DFT results

crystal; space group; case; theory; remark; result; lab value
C15 W₂Zr; -; -; EAM (force field); -; volume per atom 18.5 A^3/atom; volume = 18.36 Å³/atom (diffraction)
rutile magnesium fluoride; P4₂/mnm, #136; -; GGA-PBEsol; without LO-TO splitting; highest Γ-point phonon frequency 501 cm-1; highest zone-centre phonon = 511.2 cm⁻¹ (rutile, single crystal, 300 K, Raman spectroscopy)
niobium monocarbide; P6̄m2, #187; -; GGA-PBEsol; -; "elastic constant C13 145.3 GPa; elastic constant C33 719.8 GPa; elastic constant C44 46.28 GPa; Poisson's ratio (Hill) 0.336; isotropic aggregate VP 7.467 km s⁻¹; polycrystalline transverse sound velocity 3.709 km s⁻¹"; NbC (fcc, Fm-3m): Poisson's ratio = 0.21
Al₂As₂InP; I4̄m2, #119; +0.75% biaxial strain in the (001) plane; DFT-LDA; -; "direction-averaged hole mass mh (harmonic mean) 0.202 mₑ; energy relative to the unstrained structure 0.859 meV/atom; average in-plane stress (σxx + σyy)/2 (tensile > 0) 0.780 GPa"; -
hcp yttrium; -; +0.75% biaxial strain in the (11-20) plane; MACE-MPA-0 (machine-learned potential); -; volume per atom 32.8 A^3/atom; unstrained Y (P63/mmc): volume = 33.01 Å³/atom (diffraction)
ordered Ga₀.₅Al₀.₅P; P3m1, #156; +1% biaxial strain in the (0001) plane; PBEsol+D3; -; volume per atom 20.6 A^3/atom; -
NaLi2Sb; Fm-3m; -; GGA-PBEsol; -; incompressibility 31 GPa; -
rubidium dichloroiodide; R3̄m, #166; -; GW (G0W0 from PBE); -; computed lowest direct band-gap energy E_dir 4.647 eV; -
NbRu₂Ti; P4/mmm, #123; -; GGA-PBEsol; -; lowest zone-center optical phonon frequency (negative if imaginary) 142.2 cm-1; -
AlMo₂Ti; P4/mmm, #123; -; GGA-PBEsol; -; "mass density 7.209 g/cc; avg. NN distance rNN 2.625 Å; lattice constant a 3.310 Å; c 5.608 Å; Mo-site bond length averaged over the 14 nearest neighbours 2.907 Å"; -
spinel magnesium orthosilicate; -; -; LDA+U; doubtful; direction-averaged hole mass mh (harmonic mean) 2.447 mₑ; -
half-Heusler MgCuSb; F-43m; -; PET-OMAD-S (machine-learned potential); -; "isotropic aggregate VP 4.438 km s⁻¹; polycrystalline transverse sound velocity 2.485 km s⁻¹; Debye temperature from elastic constants 306.0 K"; -
Al2AsP; R-3m; -; PET-OMAD-S (machine-learned potential); -; "GH 43.26 GPa; VRH Young's modulus 112.2 GPa; elastic constant C11 145.5 GPa; elastic constant C12 59.35 GPa; elastic constant C13 70.35 GPa; elastic constant C33 140.2 GPa"; -
WMoCuAl5; P4/mmm; -; MACE-MPA-0 (machine-learned potential); -; "elastic constant C44 104.9 GPa; Poisson's ratio (Hill) 0.306; isotropic aggregate VP 6.290 km s⁻¹; polycrystalline transverse sound velocity 3.326 km s⁻¹; Debye temperature from elastic constants 456.1 K"; -
ordered Mg₀.₇₅Zn₀.₂₅F₂; Immm, #71; -; GGA-PBEsol; -; static dielectric constant ε0 5.9; -
CaCu₂Sb₂; P3̄m1, #164; -; GGA-PBEsol; -; (ρλ)_c 19.30 10⁻¹⁶ Ω m²; -
CuAu-ordered AlGaAs2; P-4m2; -; HSE06 hybrid DFT; -; computed lowest direct band-gap energy E_dir 1.780 eV; -
NaZnAs; P4/nmm; -; GGA-PBEsol; without LO-TO splitting; highest Γ-point phonon frequency 226 cm-1; -
boron nitride; Fmm2, #42; -; GFN1-xTB (tight binding); -; computed bandgap 3.79 eV; BN (phase not stated): band gap = 6.4 eV (300 K, indirect)
Si3NbN4; Pm-3m; -; PET-OMat-S (machine-learned potential); -; volume per atom 10.2 A^3/atom; -
Al₂As₂InN; I4̄m2, #119; -; PET-OMAD-S (machine-learned potential); -; "elastic constant C44 41.10 GPa; Poisson's ratio (Hill) 0.325; HV (empirical estimate) 5.210 GPa; isotropic aggregate VP 5.254 km s⁻¹; polycrystalline transverse sound velocity 2.676 km s⁻¹; Debye temperature from elastic constants 334.0 K"; -
B1 barium selenide; -; +0.75% biaxial strain in the (001) plane; PBE0@PBE; -; computed bandgap 3.43 eV; unstrained BaSe (NaCl type, Fm-3m): band gap = 3.42 eV (single crystal, 2 K, indirect, X conduction band to Gamma valence band)
perovskite AlCTi₃; -; -; GGA-PBEsol; -; volume per atom 14.2 A^3/atom; -
GaN₃Sc₂; Immm, #71; -; MACE-MPA-0 (machine-learned potential); -; lowest zone-center optical phonon frequency (negative if imaginary) 73.13 cm-1; -
infinite-layer CaCuO₂; -; at 5 GPa; PET-OMAD-S (machine-learned potential); -; volume per atom 11.0 A^3/atom; -
Li; Im-3m; -1.6% biaxial strain in the (001) plane; r2SCAN meta-GGA; -; "phonon resistivity ρph perpendicular to c at T = 300 K 10.14 μΩ cm; c-axis electron-phonon resistivity at 300 K 9.488 μΩ cm; electron-phonon mass enhancement parameter λ 0.437; electronic mean free path ℓ at 300 K 12.72 nm"; "unstrained Li (Im-3m): resistivity = 8.47 μΩ cm (273 K, electrical conductivity); unstrained Li (bcc, Im-3m): resistivity = 8.55 μΩ cm (273 K); unstrained Li (phase not stated): electron–phonon coupling constant = 0.45 (point-contact (transport-like) lambda, free-electron model, point-contact spectroscopy)"
zinc-blende ZnS; -; -3% biaxial strain in the (001) plane; TPSS; -; CBM effective mass 0.18 mₑ; unstrained ZnS (cubic, F-43m): electron mass = 0.34 m_e
Ga₃Rh; Pm3̄m, #221; -; r2SCAN meta-GGA; -; computed bandgap 0.00 eV; -
HfTi2NbN4; P-6m2; on the lattice of HfZr2NbN4; WC; -; DOS near EF (about ±0.2 eV) 0.473 states/eV per atom; -
ε-iron monosilicide; -; at 12 GPa; GGA-PBEsol; without LO-TO splitting; highest Γ-point phonon frequency 515 cm-1; FeSi (cubic, P213) at ambient pressure: highest zone-centre phonon = 466 cm⁻¹ (single crystal, 20 K, infrared reflectivity with Kramers-Kronig analysis)
lithium fluoride; Fm3̄m, #225; -; GGA-PBEsol; -; computed bandgap 9.09 eV; band gap = 13.6 eV (direct, at zone centre)
sphalerite zinc selenide; -; -; AM05; -; direction-averaged hole mass mh (harmonic mean) 0.230 mₑ; hole mass = 0.6 m_e (zincblende, 300 K)